Calculations on Mo2SSe3 (space group P3m1) with GFN1-xTB (tight binding) (remark: doubtful: it relaxed to a cell whose proportions differ from the given one's by over 8%) yield an average volume per atom of 19.6 Å³/atom.
With r2SCAN, we obtain for MoHfTi2C4 (space group C2/m) (-2.4% [010] uniaxial strain) an average volume per atom of 10.6 Å³/atom.
With PBEsol, we obtain for RuCoSi4 (space group R-3m) (at 2.5 GPa) an average volume per atom of 13.4 Å³/atom.
With PET-OMat-S (machine-learned potential), we obtain for Ge2SSe (space group P4/mmm) an average volume per atom of 21.5 Å³/atom.
With PET-OMAD-S (machine-learned potential), we obtain for Ti4Hf3N7 (space group R-3m) an average volume per atom of 10.2 Å³/atom.
With PBEsol, we obtain for B2 RuSc (space group Pm-3m) (pressure: 4 GPa) an average volume per atom of 15.5 Å³/atom. In experiments on RuSc (Pm-3m) at ambient pressure, the volume is 16.43 Å³/atom (diffraction).
With PET-OMat-S (machine-learned potential), we obtain for SnWS4 (space group Cmmm) (remark: doubtful: it relaxed to a cell whose proportions differ from the given one's by over 8%) an average volume per atom of 22.1 Å³/atom.
Calculations on InPO3 (space group R3m) (+0.75% [11-20] uniaxial strain) with rev-vdW-DF2 yield an average volume per atom of 12.0 Å³/atom.
With PET-OMat-S+D3(BJ) (machine-learned potential), we obtain for Sn3GeSi2N8 (space group Pm) (under biaxial strain of +1.5% in the (010) plane) an average volume per atom of 14.0 Å³/atom.
Calculations on Al3PAs2 (space group P3m1) with PBEsol yield an average volume per atom of 22.1 Å³/atom.
With r2SCAN, we obtain for Mg6Sb3As (space group R-3m) (pressure: 1 GPa) an average volume per atom of 26.9 Å³/atom.
Calculations on SrBa2O3 (space group P-3m1) (pressure: 4 GPa) with PBEsol yield an average volume per atom of 18.7 Å³/atom.
Calculations on HfSrO3 (space group Cmcm) with PBE yield an average volume per atom of 14.0 Å³/atom.
Calculations on SnZrSr2O6 (space group P4/mmm) with LDA yield an average volume per atom of 13.4 Å³/atom.
With r2SCAN+D3(BJ), we obtain for TiMgS3 (space group P4mm) an average volume per atom of 24.4 Å³/atom.
Calculations on AlCu2Ni (space group P2/m) with PBE yield an average volume per atom of 12.2 Å³/atom.
Calculations on α-AlNaO2 (under biaxial strain of -2.4% in the (0001) plane) with PET-OMat-S (machine-learned potential) yield an average volume per atom of 9.4 Å³/atom.
With PBE, we obtain for galena (PbS) (space group Fm-3m) (+3% uniaxial strain along [110]) an average volume per atom of 27.4 Å³/atom. Experiment gives unstrained PbS (Fm-3m) a volume of 26.06 Å³/atom (250 K, diffraction).
With PBE, we obtain for TiZrBa2O6 (space group P4/mmm) (pressure: 4 GPa) an average volume per atom of 13.7 Å³/atom.
Calculations on ZrTiO4 (space group R-3m) with PBEsol yield an average volume per atom of 9.9 Å³/atom.
With SevenNet-0 (machine-learned potential), we obtain for Ag2Cu2Al (space group I4mm) (-2.4% biaxial strain in the (001) plane) an average volume per atom of 14.9 Å³/atom.
With GFN1-xTB (tight binding), we obtain for SnSi9 (space group R3m) an average volume per atom of 22.8 Å³/atom.
Calculations on Pd3Cd3Sb2 (space group Pm) (+1% biaxial strain in the (010) plane) with PET-OMat-S (machine-learned potential) yield an average volume per atom of 20.5 Å³/atom.
Calculations on AuAgGa4 (space group Pmn21) with PBEsol yield an average volume per atom of 17.6 Å³/atom.